First-principles data

Ti6ZnSn (Pm-3) / HSEsol / density of electronic states g(E) within roughly 0.2 eV on either side of the Fermi level: 0.735 states/eV per atom / VRH shear modulus G: 71.91 GPa / Young's modulus (Voigt–Reuss–Hill average): 182.1 GPa / elastic stiffness constant C$_{11}$: 232.8 GPa / elastic stiffness constant C$_{12}$: 78.13 GPa / elastic stiffness constant C$_{44}$: 68.51 GPa
TiGaTa2C4 (P2/m) / r²SCAN+D3(BJ)+SOC / density of electronic states g(E) within roughly 0.2 eV on either side of the Fermi level: 0.204 states/eV per atom
TiNb5 (Cmmm), at 2.5 GPa / r²SCAN+SOC / density of electronic states g(E) within roughly 0.2 eV on either side of the Fermi level: 1.447 states/eV per atom
Ta2MoSe4Te2 (P3m1), -3.6% uniaxial strain along [11-20], other dimensions held / MS1 / density of electronic states g(E) within roughly 0.2 eV on either side of the Fermi level: 0.606 states/eV per atom
ScNiZn$_4$ (No. 187), using the YNiZn$_4$ cell parameters / DFT (LDA) / density of electronic states g(E) within roughly 0.2 eV on either side of the Fermi level: 0.552 states/eV per atom
Ta2Ti4C3 (P3m1) / DFT (LDA) / density of electronic states g(E) within roughly 0.2 eV on either side of the Fermi level: 0.987 states/eV per atom
CoB (Pnma), +1.6% biaxial strain in the (001) plane / DFT-PBEsol / density of electronic states g(E) within roughly 0.2 eV on either side of the Fermi level: 0.223 states/eV per atom / strain energy: 6.291 meV/atom / average in-plane stress (tensile positive): 8.032 GPa
Zr$_4$AgGa (No. 97), -0.8% axial strain in the [100] direction / hybrid DFT (HSE06) / density of electronic states g(E) within roughly 0.2 eV on either side of the Fermi level: 0.781 states/eV per atom
TiVAlN (No. 187), using the TiTaAlN cell parameters / DFT-PBEsol / density of electronic states g(E) within roughly 0.2 eV on either side of the Fermi level: 0.702 states/eV per atom
CoRh$_2$Pt (No. 119) / hybrid DFT (HSE06) / density of electronic states g(E) within roughly 0.2 eV on either side of the Fermi level: 0.603 states/eV per atom / spin polarisation near the Fermi level: 29.40 % / highest spin moment of any atom: 2.494 Bohr magnetons
rutile-type iridium(IV) oxide, +2% axial strain in the [100] direction / r²SCAN+SOC / density of electronic states g(E) within roughly 0.2 eV on either side of the Fermi level: 0.456 states/eV per atom / strain energy: 1.382 meV/atom / σ (uniaxial, tension positive): 2.135 GPa
Sc$_3$FeRh$_2$ (No. 123) / WC / density of electronic states g(E) within roughly 0.2 eV on either side of the Fermi level: 0.774 states/eV per atom / spin polarisation near the Fermi level: -18.13 % / highest spin moment of any atom: 0.150 Bohr magnetons
Pt$_6$AuAs (No. 225), using the Pt$_6$AuSb cell parameters / HISS / density of electronic states g(E) within roughly 0.2 eV on either side of the Fermi level: 0.628 states/eV per atom
VRuPt2 (P4/mmm) / MS0 / density of electronic states g(E) within roughly 0.2 eV on either side of the Fermi level: 0.579 states/eV per atom / average electron speed at the Fermi level: 5.391 10⁵ m/s / spin polarisation near the Fermi level: 28.75 % / highest spin moment of any atom: 1.140 Bohr magnetons
silver indium disulfide (AgInS$_2$) (No. 156), using the AgInSe$_2$ cell parameters / OFR2 (remark: doubtful: a control may not isolate what it is meant to, or may not be quite as described) / density of electronic states g(E) within roughly 0.2 eV on either side of the Fermi level: 0.207 states/eV per atom
fcc iridium (No. 225) / vdW-DF-cx / density of electronic states g(E) within roughly 0.2 eV on either side of the Fermi level: 0.927 states/eV per atom / average electron speed at the Fermi level: 7.803 10⁵ m/s / unscreened plasma energy averaged over polarisation directions: 10.58 eV / direction-averaged ρλ: 3.708 10⁻¹⁶ Ω m²; vs lab value: Ir (Fm-3m): product of resistivity and mean free path = 3.8 10⁻¹⁶ Ω m² (film, 295 K, by Fuchs' model, Fuchs-Sondheimer fit of resistivity against thickness)
GeSi6C (R3m) / DFT (LDA) / density of electronic states g(E) within roughly 0.2 eV on either side of the Fermi level: 0.040 states/eV per atom
VCoGe (No. 194), (0001) in-plane biaxial strain of -1.6% / WC (remark: doubtful: the average over energy may be far from the value at the Fermi level itself, and can even change the other way) / density of electronic states g(E) within roughly 0.2 eV on either side of the Fermi level: 1.058 states/eV per atom
InGeS (P4/nmm) / DFT-PBEsol / density of electronic states g(E) within roughly 0.2 eV on either side of the Fermi level: 0.361 states/eV per atom
L12 TaIr$_3$, under 6 GPa pressure / rSCAN / density of electronic states g(E) within roughly 0.2 eV on either side of the Fermi level: 0.310 states/eV per atom / average electron speed at the Fermi level: 6.755 10⁵ m/s
Pd$_2$Ni$_3$In$_3$ (No. 189) / DFT (r2SCAN) / density of electronic states g(E) within roughly 0.2 eV on either side of the Fermi level: 0.464 states/eV per atom
Sc$_2$NiTl (No. 123) / AM05 / density of electronic states g(E) within roughly 0.2 eV on either side of the Fermi level: 0.635 states/eV per atom / average electron speed at the Fermi level: 4.456 10⁵ m/s
RuIrGeSi (No. 99) / r²SCAN+SOC / density of electronic states g(E) within roughly 0.2 eV on either side of the Fermi level: 0.425 states/eV per atom / average electron speed at the Fermi level: 5.196 10⁵ m/s
Cu$_2$Al$_3$ (No. 164) / DFT (LDA) / density of electronic states g(E) within roughly 0.2 eV on either side of the Fermi level: 0.242 states/eV per atom
YCaGe2 (Amm2) / WC / density of electronic states g(E) within roughly 0.2 eV on either side of the Fermi level: 0.571 states/eV per atom / average electron speed at the Fermi level: 3.635 10⁵ m/s
Ta$_3$TiC$_4$ (No. 47) / DFT (LDA) / density of electronic states g(E) within roughly 0.2 eV on either side of the Fermi level: 0.331 states/eV per atom
VZn3 (P63/mmc) / TPSS / density of electronic states g(E) within roughly 0.2 eV on either side of the Fermi level: 0.418 states/eV per atom / highest spin moment of any atom: 0.926 Bohr magnetons
Mn$_2$FeSn (No. 216) / DFT (LDA) (remark: doubtful) / density of electronic states g(E) within roughly 0.2 eV on either side of the Fermi level: 0.485 states/eV per atom / average electron speed at the Fermi level: 1.773 10⁵ m/s / spin polarisation near the Fermi level: 69.51 % / highest spin moment of any atom: 2.468 Bohr magnetons
HfTiCN (No. 187) / BLYP / density of electronic states g(E) within roughly 0.2 eV on either side of the Fermi level: 0.330 states/eV per atom
TaPd$_2$Al (No. 123), (001) in-plane biaxial strain of -1% / DFT (LDA) / density of electronic states g(E) within roughly 0.2 eV on either side of the Fermi level: 0.604 states/eV per atom / average electron speed at the Fermi level: 5.054 10⁵ m/s / strain energy: 2.018 meV/atom / average in-plane stress (tensile positive): -1.929 GPa
ordered ReS0.5Se0.5Te (R3m, rhombohedral) / TASK / density of electronic states g(E) within roughly 0.2 eV on either side of the Fermi level: 0.446 states/eV per atom / spin polarisation near the Fermi level: 81.24 % / highest spin moment of any atom: 1.191 Bohr magnetons
Ru$_2$CuAl (No. 99) / r²SCAN+rVV10 / density of electronic states g(E) within roughly 0.2 eV on either side of the Fermi level: 0.568 states/eV per atom / average electron speed at the Fermi level: 2.365 10⁵ m/s